In the lab, unstrained TeO2 (P212121) shows a volume of 15.23 Å³/atom (diffraction). γ-TeO2 [P212121] (+2% uniaxial strain along [001]) was studied in hybrid DFT (HSE06), where its cell volume per atom equals 16.5 Å³ per atom. RbKNaAs [P63mc, hexagonal] was studied in DFT (LDA), where its cell volume per atom equals 31.3 Å³ per atom. RbAgHgSe2 [I-4m2, tetragonal] was studied in DFT (LDA), where its cell volume per atom equals 25.1 Å³ per atom. Within LAK, Pb6SSe2Te3 [C2/m, monoclinic] is found to have a cell volume per atom of 33.7 Å³ per atom.